tetragonal MoCoCu2 (P4mm, no. 99) by MACE-MPA-0 (machine-learned potential) → polycrystalline shear modulus in the Voigt-Reuss-Hill approximation 49.55 GPa, Young's modulus (Voigt–Reuss–Hill average) 133.9 GPa, elastic tensor component C11 236.1 GPa, elastic tensor component C12 102.2 GPa, elastic tensor component C13 130.9 GPa, elastic tensor component C33 166.1 GPa
tetragonal In2PN (P-4m2, no. 115) by PET-OMAD-S (machine-learned potential) → polycrystalline shear modulus in the Voigt-Reuss-Hill approximation 39.25 GPa, Young's modulus (Voigt–Reuss–Hill average) 103.0 GPa, elastic tensor component C11 170.2 GPa, elastic tensor component C12 36.14 GPa, elastic tensor component C13 70.47 GPa, elastic tensor component C33 125.4 GPa
zinc-blende GaSb by GGA-PBEsol → polycrystalline shear modulus in the Voigt-Reuss-Hill approximation 30.87 GPa, Young's modulus (Voigt–Reuss–Hill average) 77.26 GPa, elastic tensor component C11 81.02 GPa, elastic tensor component C12 37.22 GPa, elastic tensor component C44 38.84 GPa, Voigt-Reuss-Hill Poisson ratio ν_VRH 0.252 [measured: shear modulus 34.2 GPa (isotropic average of measured elastic constants), Young's modulus 88 GPa (zincblende, isotropic polycrystal average), C11 88.4 GPa (cubic, single crystal), C12 40.4 GPa (cubic, 298 K), C44 42.8 GPa (single crystal, 302 K), Poisson's ratio 0.3 (sphalerite)]
Heusler MgNi2In (Fm-3m) by PET-OMAD-S (machine-learned potential) → polycrystalline shear modulus in the Voigt-Reuss-Hill approximation 33.84 GPa, Young's modulus (Voigt–Reuss–Hill average) 92.41 GPa, elastic tensor component C11 123.4 GPa, elastic tensor component C12 109.9 GPa, elastic tensor component C44 83.32 GPa, Voigt-Reuss-Hill Poisson ratio ν_VRH 0.365
AlB2-type MgB2 (P6/mmm, no. 191) by PET-OMAD-S (machine-learned potential) → polycrystalline shear modulus in the Voigt-Reuss-Hill approximation 121.8 GPa, Young's modulus (Voigt–Reuss–Hill average) 288.7 GPa, elastic tensor component C11 442.8 GPa, elastic tensor component C12 77.44 GPa, elastic tensor component C13 16.31 GPa, elastic tensor component C33 305.4 GPa [measured: shear modulus 115.6 GPa (polycrystal, 295 K, resonant ultrasound spectroscopy), Young's modulus 385 GPa (single crystal, 60 mN load, inclusion grains in sintered sample, nanoindentation)]
monoclinic ordered CdSe0.5S0.5 (Cm, no. 8) by PET-OMAD-S (machine-learned potential) → polycrystalline shear modulus in the Voigt-Reuss-Hill approximation 15.49 GPa, Young's modulus (Voigt–Reuss–Hill average) 42.49 GPa, max. Γ phonon freq. (computed cell) 272.9 1/cm, enthalpy of mixing ΔH_mix from the P63mc end members CdSe and CdS 5.434 meV per atom, Voigt-Reuss-Hill Poisson ratio ν_VRH 0.372, longitudinal sound speed in the polycrystalline material 3.790 km/s
tetragonal ordered Ga0.5Al0.5Sb (P-4m2, no. 115) by PET-OMat-S (machine-learned potential) → polycrystalline shear modulus in the Voigt-Reuss-Hill approximation 29.55 GPa, Young's modulus (Voigt–Reuss–Hill average) 73.59 GPa, elastic tensor component C11 92.33 GPa, elastic tensor component C12 17.96 GPa, elastic tensor component C13 34.25 GPa, elastic tensor component C33 75.39 GPa
CsCl-type CsBr, at 2 GPa by PET-OMAD-S (machine-learned potential) → polycrystalline shear modulus in the Voigt-Reuss-Hill approximation 13.68 GPa, Young's modulus (Voigt–Reuss–Hill average) 34.79 GPa, elastic tensor component C11 41.02 GPa, elastic tensor component C12 17.57 GPa, elastic tensor component C44 15.16 GPa, Voigt-Reuss-Hill Poisson ratio ν_VRH 0.272 [measured: CsBr (CsCl structure, Pm-3m) at ambient pressure: C12 8.3 GPa (298 K, adiabatic); CsBr (Pm-3m) at ambient pressure: Young's modulus 22 GPa, C11 34.37 GPa (single crystal, 4.2 K), C44 7.47 GPa (single crystal, 300 K), Poisson's ratio 0.257 (polycrystal, 300 K, Hill average computed from single-crystal elastic constants); CsBr (cubic, Pm-3m) at ambient pressure: shear modulus 8.8 GPa (293 K, polycrystal average from single-crystal data)]
tetragonal TaTiNbN3 (I4mm, no. 107) by MACE-MPA-0 (machine-learned potential) → polycrystalline shear modulus in the Voigt-Reuss-Hill approximation 99.13 GPa, Young's modulus (Voigt–Reuss–Hill average) 266.5 GPa, elastic tensor component C11 407.9 GPa, elastic tensor component C12 289.9 GPa, elastic tensor component C13 183.3 GPa, elastic tensor component C33 442.4 GPa
Ti2CuAl (P4/mmm) by EAM (force field) → polycrystalline shear modulus in the Voigt-Reuss-Hill approximation 27.80 GPa, Young's modulus (Voigt–Reuss–Hill average) 75.35 GPa, elastic tensor component C11 126.3 GPa, elastic tensor component C12 52.58 GPa, elastic tensor component C13 81.98 GPa, elastic tensor component C33 96.19 GPa
rock-salt SrS (Fm-3m, no. 225) by DFT-LDA → polycrystalline shear modulus in the Voigt-Reuss-Hill approximation 37.09 GPa, Young's modulus (Voigt–Reuss–Hill average) 91.90 GPa, elastic tensor component C11 137.8 GPa, elastic tensor component C12 19.06 GPa, elastic tensor component C44 26.81 GPa, Voigt-Reuss-Hill Poisson ratio ν_VRH 0.239
trigonal TiMoN (P3m1, no. 156) by PET-OMat-S (machine-learned potential) → polycrystalline shear modulus in the Voigt-Reuss-Hill approximation 103.0 GPa, Young's modulus (Voigt–Reuss–Hill average) 267.8 GPa, elastic tensor component C11 412.0 GPa, elastic tensor component C12 106.7 GPa, elastic tensor component C13 147.7 GPa, elastic tensor component C33 384.4 GPa
cubic VW (Pm-3m, no. 221) by PET-OMAD-S (machine-learned potential) → polycrystalline shear modulus in the Voigt-Reuss-Hill approximation 61.28 GPa, Young's modulus (Voigt–Reuss–Hill average) 169.1 GPa, max. Γ phonon freq. (computed cell) 295.5 1/cm, mixing enthalpy (reference states: V and W, both in space group Im-3m) -85.63 meV per atom, Voigt-Reuss-Hill Poisson ratio ν_VRH 0.380, longitudinal sound speed in the polycrystalline material 4.805 km/s
trigonal ordered Cd0.5Hg0.5S (P3m1, no. 156) by PET-OMAD-S (machine-learned potential) → polycrystalline shear modulus in the Voigt-Reuss-Hill approximation 14.79 GPa, Young's modulus (Voigt–Reuss–Hill average) 40.97 GPa, elastic tensor component C11 80.61 GPa, elastic tensor component C12 53.37 GPa, elastic tensor component C13 43.24 GPa, elastic tensor component C33 92.94 GPa
rutile GeO2 (P42/mnm) by GGA-PBEsol → polycrystalline shear modulus in the Voigt-Reuss-Hill approximation 131.1 GPa, Young's modulus (Voigt–Reuss–Hill average) 330.2 GPa, elastic tensor component C11 289.2 GPa, elastic tensor component C12 172.1 GPa, elastic tensor component C13 167.5 GPa [measured: shear modulus 150.9 GPa (rutile, 293 K, Hill average of single-crystal elastic constants, ultrasonic pulse), Young's modulus 378 GPa (tetragonal), C11 337.2 GPa (single crystal, ultrasonics), C12 188.2 GPa (single crystal, ultrasonics), C13 187.4 GPa (rutile structure, 298 K)]
antifluorite Li2Te by GGA-PBEsol → polycrystalline shear modulus in the Voigt-Reuss-Hill approximation 18.83 GPa, Young's modulus (Voigt–Reuss–Hill average) 45.90 GPa, elastic tensor component C11 48.15 GPa, elastic tensor component C12 16.77 GPa, elastic tensor component C44 21.26 GPa